WP2 (space group Cmc21), (010) surface, 22.4 Å film by DFT-PBEsol (remark: doubtful: it includes the strain energy of another functional's geometry) → surface energy per unit area 1.70 J/m^2
delafossite PdCoO2(11-20) surface (space group R-3m, no. 166), 7.0 Å thick film by DFT-PBE → work function Φ 4.43 eV [observed: PdCoO2 (R-3m): work function = 7.8 eV (single crystal, (0001) face, scanning tunnelling microscopy)]
Eu3Ni4In4 (space group I-43m, no. 217), zinc atom occupying a nickel lattice site, 25% Zn-doped by DFT-PBEsol → total spin moment ms of the cell 21.23 μB, maximum spin magnetic moment on a single atom 6.578 μB
ordered W0.5Mo0.5GeSi(100) surface (space group C2/m, no. 12), 12.0 Å thick film by optB86b-vdW → DOS near EF (about ±0.2 eV) 0.543 states/eV per atom
ThGe2 (thorium digermanide) (space group Cmmm, no. 65), (100) facet, 4.0 Å thick film by r2SCAN+D3(BJ)-ATM (remark: doubtful: it includes the strain energy of another functional's geometry) → surface energy per unit area 1.24 J/m^2
YLuO3 (space group P3m1, no. 156) by DFT-PBE → cell volume per atom 13.4 Å³ per atom
CaAl2Ga2O7 (space group P-1) by MACE-MPA-0+D3(BJ) (machine-learned potential) → bulk modulus 105 GPa
cubic antiperovskite Sr3SnO, phosphorus atom occupying a tin lattice site, substitution level 1/7 by PET-OMat-S (machine-learned potential) → ΔE_sub 0.29 eV
AuCuSn2 (space group P-3m1, no. 164), mercury atom occupying a gold lattice site, 25% Hg-doped by DFT-PBEsol → lattice parameter a 4.271 Å, cell parameter along the c axis 5.253 Å, average distance from the dopant site to its 8 nearest neighbors 2.860 Å, volumetric strain based on volume per atom 2.241 %
Sb2Te3 (antimony telluride) (space group R-3m, no. 166), two-dimensional (2D) nanosheet, 2-layer slab by PBE+D3(BJ) → calculated band-gap energy 0.39 eV [observed: bulk Sb2Te3 (R-3m): band gap = 0.3 eV (300 K)]
rutile VO2 (space group P42/mnm), (100) surface, 9.2 Å film by DFT-PBE → DOS near EF (about ±0.2 eV) 0.409 states/eV per atom, spin polarization near the Fermi level 97.90 %, maximum spin magnetic moment on a single atom 1.002 μB
ordered W0.25Mo0.75N (space group P3m1, no. 156) by DFT (LDA) → DOS near EF (about ±0.4 eV) 0.386 states/eV per atom
rhombohedral boron nitride, two-dimensional (2D) nanosheet, 2-layer slab by rev-vdW-DF2 → mean nearest-neighbour distance 1.449 Å, thickness between the outermost atoms 3.283 Å, mean layer spacing 3.282 Å
CsRbPdCl6 (space group F-43m) by DFT-PBEsol → modulus of rigidity (Hill average) 7.09 GPa, E_Hill 17.87 GPa, highest zone-center phonon frequency of the computed cell 339.9 cm-1, energy of mixing ΔE_mix (reference states: Cs2PdCl6 and Rb2PdCl6, both in space group Fm-3m) 2.399 meV per atom, Poisson's ratio νH in the Hill approximation 0.260, polycrystalline P-wave velocity 2.481 km/s
rock-salt aluminum nitride(001) surface, 10.1 Å thick film by DFT-r2SCAN → surface energy per unit area 1.55 J/m^2
wurtzite indium antimonide(11-20) surface (space group P6_3mc, no. 186), 7.0 Å thick film by DFT (LDA) (remark: doubtful: it includes the strain energy of another functional's geometry) → surface energy per unit area 0.50 J/m^2
FePTe3 (space group R-3, no. 148), two-dimensional (2D) nanosheet, 2-layer slab by rev-vdW-DF2 (remark: doubtful) → calculated band-gap energy 0.00 eV
CaMgTe2(11-20) surface (space group P3m1, no. 156), 7.1 Å thick film by DFT-PBEsol → mean nearest-neighbour distance 2.808 Å, film thickness t from the outermost nuclear positions 5.252 Å, minimum distance between any two atoms 2.711 Å
PtPd2 (space group I4/mmm), (001) surface, 17.8 Å film by DFT-PBE → work function Φ 5.05 eV
NbWS4 (space group Pm), sheet, 1 layer by PW91 → work function Φ 5.94 eV
LiHgP (space group R3m, no. 160), neutral vacancy on the mercury sublattice, referenced to the elemental phases, 24 atoms per supercell, biaxial ε∥ = +3% in (111) by DFT-r2SCAN (remark: doubtful: it includes the strain energy of another functional's geometry) → formation energy E_f 1.65 eV
SrZnNF (space group P4/nmm, no. 129), lanthanum atom occupying a strontium lattice site, 12.5% La-doped by DFT-PBEsol (remark: doubtful) → average distance from the dopant site to its 4 nearest neighbors 2.417 Å
TiAl4(100) surface (space group C2/m, no. 12), 10.8 Å thick film by DFT-PBE → work function Φ 4.43 eV
ordered Sn0.5Ge0.5Se0.5Te0.5(11-20) surface (space group R3m, no. 160), 8.4 Å thick film by HSE06@PBE → electron affinity χ 3.83 eV
rock-salt ScN (space group Fm-3m) by DFT-PBE → E_form -1.94 eV/atom [observed: formation enthalpy = -285 kJ/mol, or -1.48 eV/atom (298 K)]
YSc2In2N5(110) surface (space group I4mm, no. 107), 4.7 Å thick film by revTPSS → electron affinity χ 3.44 eV
half-Heusler MgCuBi(110) surface, 11.2 Å thick film by optB88-vdW → work function Φ 4.26 eV
Hf2TiS3Se3 (space group Cm), sheet, 2 layers by r2SCAN+D3(BJ) → calculated min. direct gap 0.511 eV
TiSiGe (space group P2/c, no. 13) by DFT-PBE → DOS near EF (about ±0.4 eV) 0.351 states/eV per atom
α-nickel(II) sulfide(10-10) surface, 14.9 Å thick film by WC → work function Φ 5.43 eV
Mg14AgSb (space group P-6m2, no. 187), neutral vacancy on the magnesium sublattice (next to 10 Mg and 2 Sb), 32-atom simulation cell, with respect to the elemental phases by DFT-PBEsol → formation energy E_f 0.65 eV
Mg4ZrN4 (space group P-43m), Cu substituting for Mg (site 2 of 2), 1 in 16 by DFT-PBE → lattice parameter a 4.934 Å, average distance from the dopant site to its 4 nearest neighbors 2.163 Å, volumetric strain based on volume per atom -0.469 %